DFT results

PBEsol gives the As_Ge defect (site 2 of 6) in ordered Ge0.75Si0.25 (#156) (1.85% As) an a-axis length of 3.973 Å, a lattice parameter c of 13.00 Å, an average nearest-neighbor distance at the 4-coordinate dopant site of 2.493 Å and a relative variation of the volume per atom of 0.295 %. PBEsol predicts that MoZrN2 (11-20) (#187) (4.4 Å film) has an electronic DOS in a window of about ±0.2 eV centered on the Fermi energy of 0.768 states/eV per atom. PET-OMAD-S (machine-learned potential) gives the Ge_Sb defect in FeSc6Sb2 (#189) (1 in 6) an energy of substitution of 0.40 eV. LDA predicts that ordered Ge0.25Si0.75 (11-20) (#156) (7.7 Å film, hydrogen-capped) has an IP of 4.95 eV. PBE predicts that Al3IrCo2 (#164) (remark: doubtful) has an electronic DOS in a window of about ±0.4 eV centered on the Fermi energy of 0.394 states/eV per atom. PBEsol predicts that MnP-type nickel germanide (001) (8.6 Å film) has a WF of 4.56 eV. r2SCAN predicts that the (11-20) surface of Y2C electride (R-3m) (5.3 Å film) has a WF of 2.98 eV. When Y2C (R-3m) is measured, the work function is 2.9 eV (polycrystal, photoelectron spectroscopy). PBE gives WNb (010) (#65) (6.7 Å film) a WF of 4.68 eV. HSE06 gives rock-salt aluminum nitride a calculated max. energy gap near EF of 5.796 eV and a calculated occupied-unoccupied gap of 5.796 eV. Experimentally, AlN (2H, P63mc) has a band gap of 6.2 eV (300 K). PBE+D3(BJ) gives the Bi_Se defect (next to 3 W) in ordered W0.5Mo0.5Se2 (#187) (1 in 16) (remark: doubtful: the moment doesn't fit the electron count, so bands are partly filled on this k-mesh) a calculated max. energy gap near EF of 0.537 eV and a calculated occupied-unoccupied gap of 0.000 eV. When W0.5Mo0.5Se2 (monolayer, P63/mmc) is measured, the optical gap is 1.57 eV (monolayer, 300 K, photoluminescence). PBEsol predicts that a (100) slab of AgInSe2 (silver indium selenide) (#129) (5.9 Å film) has an E_surf of 0.56 J/m^2. PBE gives fcc cobalt (110) (5.0 Å film) a WF of 4.38 eV. Experimentally, Co (fcc, Fm-3m) has a work function of 5 eV. PBE+D3(BJ) gives the Si_Ga defect (next to 1 Ga and 3 S) in ordered GaSe0.5S0.5 (#187) (1 in 16) an a-axis length of 3.701 Å, a lattice parameter c of 15.58 Å, an average nearest-neighbor distance at the 4-coordinate dopant site of 2.274 Å and a relative variation of the volume per atom of -0.355 %. PBEsol gives anti-rutile dititanium nitride (100) (9.9 Å film) a WF of 2.49 eV. r2SCAN predicts that Sc2AgNaTe3Se (#123) (remark: doubtful: the cell and its end members may not have kept one structure) has a formation energy referenced to the P4/mmm phases of NaAgSc2Te4 and NaAgSc2Se4 of 19.05 meV per atom. MACE-MPA-0 (machine-learned potential) predicts that TaSbO5 (#9) has a G_Hill of 79.87 GPa, a Young's modulus (Voigt–Reuss–Hill average) of 197.4 GPa, a frequency of the highest optical mode at Γ in the computed cell of 907.4 cm-1, a Poisson's ratio (Hill) of 0.236, a longitudinal sound speed in the polycrystalline material of 5.576 km/s and a S-wave velocity of the polycrystalline material of 3.279 km/s. rev-vdW-DF2 gives BAs (boron arsenide) (#194) a volume of 18.3 Å³/atom. Experiment gives BAs (F-43m) a volume of 13.63 Å³/atom (diffraction). PBEsol gives the V_Ge^0 defect in Ge3N4 (germanium nitride) (#220) (28-atom cell, Ge-rich) a defect formation energy of 8.24 eV. HSE06@PBE gives ordered CdSe0.5S0.5 (#115) a calculated band gap of 1.62 eV. PBEsol gives Nb2SC MAX phase (11-20) (4.9 Å film) an electronic DOS in a window of about ±0.2 eV centered on the Fermi energy of 0.494 states/eV per atom. LDA gives a neutral F interstitial in CdZnO2 (P3m1) (36-atom cell) (remark: doubtful) a net spin magnetic moment per cell of 0.064 μ_B and a maximum local spin moment of 0.004 μ_B. LDA gives Zn2Hg3Se2Te3 (11-20) (#160) (6.7 Å film) a calculated band gap of 1.23 eV. PBEsol gives the (001) surface of InTe (Fm-3m) (18.5 Å film) a mean NN distance of 3.041 Å, a film thickness t from the outermost nuclear positions of 16.07 Å and a closest atom–atom distance of 2.981 Å. MACE-MPA-0 (machine-learned potential) predicts that Pt2Nb2SSe7 (#6) (remark: doubtful: it includes the strain energy of another functional's geometry) has a ΔHf of -0.53 eV/atom.